ordered GeS₀.₅Se₀.₅, two-dimensional crystal, +1% uniaxial strain along the shortest lattice vector by LDA => lowest optical phonon at the zone centre (negative if imaginary) 75.03 cm⁻¹
CoRu₃Ni₂Si₃ (I4̄m2) by SevenNet-l3i5 (machine-learned potential) => volume 14 Å³ per atom
LaGa₂ (P6/mmm), +0.5% (0001) biaxial strain by PBEsol => density of states within about 0.2 eV of the Fermi level 0.551 states/eV per atom, mean Fermi velocity 4.610 10⁵ m/s, energy relative to the unstrained cell 0.590 meV/atom, mean in-plane stress, positive in tension 0.880 GPa
La₂PbZrO₆ (R3̄) by PBEsol => density 6.925 g/cm³, mean distance to the nearest neighbour 2.191 Å, lattice constant a 6.154 Å, lattice constant c 14.75 Å, mean distance from the Zr site to its 6 nearest neighbours 2.102 Å
Hf2ZrSSe5 (P3m1), +1% biaxial strain in the (0001) plane by PBE+D3(BJ) => theoretical band gap 0.3 eV
CsCl-type LiHg (Pm3̄m), +1.5% uniaxial deformation along [110] by r2SCAN => volume 18 Å³ per atom [experimental value: unstrained LiHg (Pm-3m): volume 17.76 Å³/atom (diffraction)]
LaMn₂Ni₃ (P6/mmm) by PBEsol => formation energy -0.1 eV per atom
GeSc₂Te₄ (Cmme) by TPSS (remark: doubtful: it includes the strain energy of another functional's geometry) => formation energy -0.9 eV per atom
zinc-blende AlSb by GW (G0W0@PBE) => theoretical band gap 1.7 eV [experimental value: band gap 1.58 eV (indirect)]
ordered Sn₀.₅Ge₀.₅S, two-dimensional crystal, +0.75% in-plane uniaxial strain perpendicular to the shortest lattice vector by rev-vdW-DF2 => transverse strain in the plane -0.323 %
Rh₃O₄ (Fd3̄m) by PBE => density of states within about 0.4 eV of the Fermi level 0.865 states/eV per atom
In₂GaAlSe₆ (R3) by SevenNet-0 (machine-learned potential) => volume 24 Å³ per atom
NiPS₃ (C2/m), -0.75% (001) biaxial strain by rVV10 => largest spin moment on one atom 1.171 μB, energy relative to the unstrained cell 1.149 meV/atom, mean in-plane stress, positive in tension -1.320 GPa [experimental value: unstrained NiPS3 (C2/m): ordered moment 1.05 μB (for Ni, by neutron diffraction)]
CuS (P4₂/mmc), +1% uniaxial deformation along [110] by r2SCAN => density of states within about 0.2 eV of the Fermi level 0.392 states/eV per atom, mean Fermi velocity 6.241 10⁵ m/s
Ni3Cu3Sn2 (Pmm2) by RPBE (remark: doubtful: it includes the strain energy of another functional's geometry) => formation energy 0.0 eV per atom
Sc₂GaIn₃N₆ (Cm), -1% (100) biaxial strain by PBEsol => theoretical smallest direct gap 1.419 eV
wurtzite GaP (P63mc), +1% uniaxial strain along [1-100] by PBEsol => volume 20 Å³ per atom [experimental value: unstrained GaP (F-43m): volume 20.24 Å³/atom (diffraction)]
NaCl-type SnSe, +1.5% (001) biaxial strain by rev-vdW-DF2 => volume 28 Å³ per atom [experimental value: unstrained SnSe (Fm-3m): volume 27.27 Å³/atom (diffraction)]
LaRhSi₃ (I4mm) by r2SCAN => density of states within about 0.2 eV of the Fermi level 0.335 states/eV per atom
Te (Pm3̄m), optimized from Pm-3m input geometry by PBE+D3(BJ) => volume 31 Å³ per atom [experimental value: Te (P3121): volume 33.94 Å³/atom (diffraction)]
PtNi₃ (C2/m), under uniaxial strain of +2% in the [010] direction, other dimensions fixed by PBE => density of states within about 0.2 eV of the Fermi level 1.642 states/eV per atom, spin polarisation near the Fermi level -69.98 %, largest spin moment on one atom 0.708 μB, energy relative to the unstrained cell 4.340 meV/atom, uniaxial stress, positive in tension 5.772 GPa
ordered Si₀.₅Ge₀.₅ (P3m1), pressure: 1 GPa by GW (G0W0@PBE) => theoretical smallest direct gap 1.149 eV
CaMnFeP₂ (I4̄m2), +2% (001) biaxial strain by PBEsol => volume 14 Å³ per atom
Sc3InAlN5 (Cm), +3.6% biaxial strain in the (100) plane by PBE => hole mass (harmonic mean over directions) 0.546 m_e, energy relative to the unstrained cell 33.12 meV/atom, mean in-plane stress, positive in tension 11.97 GPa
AuBiPI (R3m) by LDA => volume 27 Å³ per atom
cubic BaTiO₃ (Pm3̄m), -1.2% (001) biaxial strain by SCAN => theoretical smallest direct gap 2.289 eV [experimental value: unstrained BaTiO3 (Pm-3m): band gap 3.41 eV (thermal gap from high-temperature equilibrium conductivity (above 600 C), conductivity minimum vs PO2)]
Cd₄SbB₃O₁₀ (Cm), (010) in-plane biaxial strain of -3%, no out-of-plane cell relaxation by LDA => mean electron effective mass 1.00 electron masses
TaW₂MoSe₈ (P6̄m2) by PBE (remark: doubtful: it includes the strain energy of another functional's geometry) => formation energy -0.6 eV per atom
La₂MoSbS₂ (P4̄m2) by MACE-MPA-0 (machine-learned potential) => volume 25 Å³ per atom
Ta₃Hf₂C₅ (I4/mmm) by PET-MAD-S 1.6 (machine-learned potential) => formation energy -0.9 eV per atom
scheelite ZrGeO₄, +2.4% (110) biaxial strain by rigid-ion Morse (force field) => volume 11 Å³ per atom [experimental value: unstrained ZrGeO4 (I41/a): volume 10.41 Å³/atom (diffraction)]
Cu2ScAlO4 (P2/m) by SevenNet-0 (machine-learned potential) (remark: without LO-TO splitting) => highest zone-center phonon frequency 683 cm⁻¹